Calculated properties

H1 K3 O4 Se1 in P-43m was studied in SG4, where its hole mass (harmonic mean over directions) equals 2.003 m_e, its shear modulus (Hill average) equals 13.39 GPa, its Young's modulus (Hill average) equals 33.89 GPa, its elastic constant C11 equals 37.90 GPa and its elastic constant C12 equals 17.18 GPa.
barium silicofluoride in R-3m (+3% [0001] uniaxial strain, lateral dimensions fixed) was studied in MS0, where its theoretical smallest direct gap equals 8.414 eV.
Within OFR2, Sb1 Ti1 Zr1 in P4/nmm (remark: doubtful: it includes the strain energy of another functional's geometry) is found to have an energy of formation of -0.69 eV/atom.
Ag2Hg2Sc2TeS5 in P1 was studied in GGA-PBEsol, where its volume equals 25.2 Å³/atom.
orthorhombic cesium lead tribromide was studied in optPBE-vdW, where its volume equals 39.0 Å³/atom. When it is measured, the volume is 39.83 Å³/atom (diffraction).
ordered GeS0.2Se0.6Te0.2 in R3m was studied in HSE, where its volume equals 23.6 Å³/atom.
Within DFT-LDA, Nb1 Pt1 S8 Ta2 in Pmm2 (remark: doubtful: it includes the strain energy of another functional's geometry) is found to have an energy of formation of -0.94 eV/atom.
C4 Cr1 in P4/mnc was studied in r²SCAN, where its density of states within about 0.4 eV of the Fermi level equals 0.305 states/eV per atom, its spin polarisation near the Fermi level equals 47.91 %, its highest zone-centre vibration of the computed cell equals 1459 cm⁻¹ and its largest spin moment on one atom equals 2.818 μB.
Within r²SCAN+D3(BJ), Ba1 Ir1 in R-3m (under 8 GPa) is found to have a volume of 24.8 Å³/atom.
Within HSE06+D3(BJ), As1 Cl4 La4 P1 in C2/m is found to have an energy of formation of -2.26 eV/atom.
Within GGA-PBEsol, Bi1 Hg1 I3 Zn2 in Pm is found to have an energy of formation of -0.35 eV/atom.
Within HSE, 2H-germanium is found to have a theoretical band gap of 0.32 eV.
Bi1 Cs1 Te2 in R3m was studied in PET-OMat-S+D3(BJ) (machine-learned potential) (remark: without LO-TO splitting), where its top optical phonon equals 129 cm-1.
Within r²SCAN+rVV10, C1 Ge2 Pb1 Si2 in Imm2 (in the unit cell of SnSi2CGe2) is found to have a density of states within about 0.2 eV of the Fermi level of 0.204 states/eV per atom.
Within optPBE-vdW, Pt1 Sc1 Sn1 in P6_3mc (remark: doubtful) is found to have a density of states within about 0.2 eV of the Fermi level of 0.746 states/eV per atom.
half-Heusler TiIrAs (under 8 GPa) was studied in DFT-LDA, where its volume equals 15.9 Å³/atom.
ordered Cs1.5Na1.5H2F in Amm2 was studied in GGA-PBEsol, where its hole mass (harmonic mean over directions) equals 1.193 m_e and its highest zone-centre vibration of the computed cell equals 813.8 cm⁻¹.
Al2CrN3 in C2/m was studied in HSE, where its largest spin moment on one atom equals 2.571 μB.
Ag1 Mg2 Y1 in F-43m was studied in r²SCAN (remark: without LO-TO splitting), where its top optical phonon equals 250 cm-1.
Within r²SCAN, Ga1 Ir2 Sc1 in Fm-3m ((110) biaxial strain, ε = -2%) is found to have a lowest optical phonon at the zone centre (negative if imaginary) of 156.2 cm⁻¹.
Within HSE, Al5 Ir4 Mo1 in P4/mmm is found to have a density of states within about 0.2 eV of the Fermi level of 0.261 states/eV per atom.
ordered Zn0.5Hg0.5S0.5Te0.5 in Pmm2 was studied in Stillinger-Weber (force field), where its volume equals 26.1 Å³/atom.
calcium magnesium oxide in P3_121 was studied in r²SCAN, where its static permittivity equals 17.6.
Ca1 Ir1 La2 in R3m (under 4 GPa) was studied in r²SCAN+SOC, where its volume equals 32.9 Å³/atom.
Fe1 Nb1 Ti2 V2 in C2/m (-4.5% biaxial strain in (100), no Poisson relaxation) was studied in HSE (remark: doubtful: the average over energy may be far from the value at the Fermi level itself, and can even change the other way), where its density of states within about 0.2 eV of the Fermi level equals 0.463 states/eV per atom.
Within optB88-vdW, Hg2SSe in I41/amd (at 2 GPa) is found to have a volume of 21.9 Å³/atom.
Within PET-OMat-S (machine-learned potential), Co1 Fe1 Si2 Sr1 in I-4m2 ((001) biaxial strain, ε = +0.75%) (remark: without LO-TO splitting) is found to have a top optical phonon of 398 cm-1.
Cd6Se3TeS2 in P31m was studied in r²SCAN, where its hole mass (harmonic mean over directions) equals 0.338 m_e, its highest zone-centre vibration of the computed cell equals 271.7 cm⁻¹ and its energy of mixing from Cd2SeTe and Cd2SeS in the P3m1 structure equals -3.973 meV/atom.
Au2 Ba1 Si2 in I4/mmm was studied in r²SCAN, where its volume equals 21.3 Å³/atom.
Within WC, Mg1 Sc2 Zr1 in P4mm is found to have a volume of 22.8 Å³/atom.
Al3 Ge1 Pt4 in Pm was studied in PET-OMAD-S (machine-learned potential), where its volume equals 15.7 Å³/atom.
ordered ZnTe0.75Se0.25 in P-43m was studied in Stillinger-Weber (force field), where its volume equals 26.9 Å³/atom.